Calculated properties

Compound, Symmetry, System, Method, Remark, Result, experiment
cubic intermetallic Sc2RuAl, "Fm-3m, no. 225", -, DFT-PBEsol, -, electronic density of states near the Fermi level (within about 0.2 eV) 0.550 states/eV per atom; average electron speed at the Fermi level 4.676 10⁵ m/s; free-carrier plasma energy averaged over all directions 4.392 eV; (ρλ)_avg over directions 12.29 10⁻¹⁶ Ω m², -
tetragonal intermetallic ScZrIn6, "P4/mmm, no. 123", -, optB88-vdW, -, electronic density of states near the Fermi level (within about 0.2 eV) 0.402 states/eV per atom, -
cubic intermetallic TiPdNiGa, "F-43m, no. 216", -, DFT-HSE06, -, electronic density of states near the Fermi level (within about 0.2 eV) 0.612 states/eV per atom; average electron speed at the Fermi level 3.712 10⁵ m/s, -
Sc2CoIn, P4/mmm, -, WC, -, electronic density of states near the Fermi level (within about 0.2 eV) 0.475 states/eV per atom; average electron speed at the Fermi level 4.340 10⁵ m/s; spin polarisation near the Fermi level 16.80 %; maximum local spin moment 0.953 μ_B, -
tetragonal intermetallic CaTi2Ir2, "I4/mmm, no. 139", at 5 GPa, DFT-HSE06, -, electronic density of states near the Fermi level (within about 0.2 eV) 0.559 states/eV per atom, -
SiGe4C, P3m1, at 3 GPa, DFT (LDA), -, electronic density of states near the Fermi level (within about 0.2 eV) 0.081 states/eV per atom, -
BaY2S3, P-3m1, -, DFT-PBEsol, -, electronic density of states near the Fermi level (within about 0.2 eV) 0.370 states/eV per atom; isotropic shear modulus μ (Hill approximation) 45.79 GPa; modulus of elasticity (Hill average) 115.3 GPa; elastic constant C11 133.9 GPa; elastic constant C12 38.15 GPa; elastic constant C13 62.13 GPa, -
BaIr2As2, I4/mmm, -, DFT-HSE06, -, electronic density of states near the Fermi level (within about 0.2 eV) 0.445 states/eV per atom, -
trigonal intermetallic Zr2Ni4ZnAl, "P-3m1, no. 164", -, DFT-PBEsol, -, electronic density of states near the Fermi level (within about 0.2 eV) 0.705 states/eV per atom; isotropic shear modulus μ (Hill approximation) 61.50 GPa; modulus of elasticity (Hill average) 163.8 GPa; elastic constant C11 250.1 GPa; elastic constant C12 128.4 GPa; elastic constant C13 112.8 GPa, -
L12 Ni3Co, -, +0.8% biaxial strain in the (001) plane, r2SCAN+rVV10, "doubtful: the cells may be in different spin or electronic states, so their differences needn't come from the stated change", electronic density of states near the Fermi level (within about 0.2 eV) 1.133 states/eV per atom; average electron speed at the Fermi level 2.726 10⁵ m/s; spin polarisation near the Fermi level -77.28 %; maximum local spin moment 2.030 μ_B; strain energy per atom 0.985 meV per atom; average in-plane stress (tensile positive) -1.173 GPa, "unstrained Ni3Co (alloy, Fm-3m): ordered moment = 1.9 μB (for Co, neutron diffuse scattering)"
tetragonal intermetallic ZrAu, "P4/nmm, no. 129", -, MS-B86bl, -, electronic density of states near the Fermi level (within about 0.2 eV) 0.534 states/eV per atom; average electron speed at the Fermi level 4.949 10⁵ m/s, -
hexagonal intermetallic AuZn3, "P63/mmc, no. 194", -, DFT (LDA), -, electronic density of states near the Fermi level (within about 0.2 eV) 0.227 states/eV per atom, -
tetragonal intermetallic TiNbAl2, "P4/mmm, no. 123", -, DFT-HSE06, -, electronic density of states near the Fermi level (within about 0.2 eV) 0.423 states/eV per atom; average electron speed at the Fermi level 6.342 10⁵ m/s, -
InTe, Fm-3m, -2% uniaxial strain along [111], DFT-r2SCAN, -, "electronic density of states near the Fermi level (within about 0.2 eV) 0.475 states/eV per atom; average electron speed at the Fermi level 9.526 10⁵ m/s; strain energy per atom 1.643 meV per atom; uniaxial stress (+ tensile, − compressive) -0.829 GPa", -
cubic intermetallic HfAuZn2, "F-43m, no. 216", -, DFT (LDA), -, electronic density of states near the Fermi level (within about 0.2 eV) 0.335 states/eV per atom; average electron speed at the Fermi level 6.853 10⁵ m/s, -
orthorhombic sodium selenide NaSe, "Immm, no. 71", -, r2SCAN+D3(BJ), -, electronic density of states near the Fermi level (within about 0.2 eV) 0.324 states/eV per atom; average electron speed at the Fermi level 6.695 10⁵ m/s, -